Simulation summary

MgHgZnTe3 in No. 44; SCAN+rVV10; cell volume per atom: 31.6 Å3/atom
ordered In2Se0.5S2.5 in No. 8; r2SCAN+D3(BJ); cell volume per atom: 23.4 Å3/atom
WMo2Se2Te4 in No. 156, -2% biaxial strain parallel to (0001); SCAN+rVV10; cell volume per atom: 23.6 Å3/atom
Sc6Ru2Li3Ag in I4mm; PBEsol; cell volume per atom: 18.8 Å3/atom
CaAg2Zn2 in I4/mmm; r²SCAN; cell volume per atom: 20.0 Å3/atom
BaSb2O6 in P4/mmm; PET-OMAD-S (machine-learned potential); cell volume per atom: 14.2 Å3/atom; vs experiment: BaSb2O6 (P-31m): volume = 15.59 Å³/atom (294 K, diffraction)
SrInAlTe4 in No. 125; PBEsol; cell volume per atom: 33.8 Å3/atom
AuCdAlS3 in No. 8; HSE06; cell volume per atom: 22.6 Å3/atom